## HfSnS4, thin film exposing the (110) face, slab thickness ca. 8 Å, Miller indices {100} referred to the underlying cubic lattice
DFT (LDA) results
EA: 5.55 eV

## K2H6SnO6 [R-3]
DFT-PBE results
calculated Eg: 3.65 eV

## ordered Cs0.5Li0.5Br [No. 129], neutral Br vacancy defect (6-fold site), calculated in a cell of 32 atoms
RPBE results
calculated largest energy gap near the Fermi level: 3.544 eV
calculated occupied-unoccupied gap: 0.052 eV

## ScCu2AlO4 [No. 164], neutral Sc vacancy defect, 32-site supercell, all Δμ = 0 relative to the elemental phases
MACE-MPA-0 (machine-learned potential) results
E_f: 9.47 eV

## Fe2PtNi [No. 47]
DFT-PBEsol results
length of lattice vector a: 2.609 Å
lattice parameter b: 3.617 Å
cell length c: 5.148 Å
volumetric mass density: 12.49 g/cc
mean NN distance: 2.479 Å
smallest interatomic separation: 2.404 Å

## YPb2VO6 [No. 38]
DFT-PBEsol results
length of lattice vector a: 7.506 Å
lattice parameter b: 6.191 Å
cell length c: 6.563 Å
volumetric mass density: 7.079 g/cc
mean NN distance: 1.975 Å
smallest interatomic separation: 1.676 Å

## Ni2Cu3Al5 [No. 8], Co at the Ni position (12-fold site), 16.7% Co-doped
PBE+rVV10L results
mean density of states in a window of roughly ±0.4 eV centred on EF: 0.325 states/eV per atom

## Be3ZnSTeSe2 [No. 8], (010) facet, 7.6 Å thick film
DFT (LDA) results
IP: 6.28 eV

## GeSi2C2Sn [No. 44]
DFT-r2SCAN results
E_f: 0.21 eV/atom

## sodium manganese dioxide [No. 2]
DFT-r2SCAN results
maximum site-projected spin moment: 3.632 Bohr magnetons
experiment: ordered moment 2.92 μB (for Mn, neutron powder diffraction)

## tungsten phosphide [No. 109]
DFT-PBEsol results
length of lattice vector a: 3.208 Å
cell length c: 11.10 Å

## TiSi2O6 [No. 5], P at the O position (site 3 of 3), 1/24 substitution
DFT-PBE results
total magnetization of the cell: 1 Bohr magnetons
maximum site-projected spin moment: 0.334 Bohr magnetons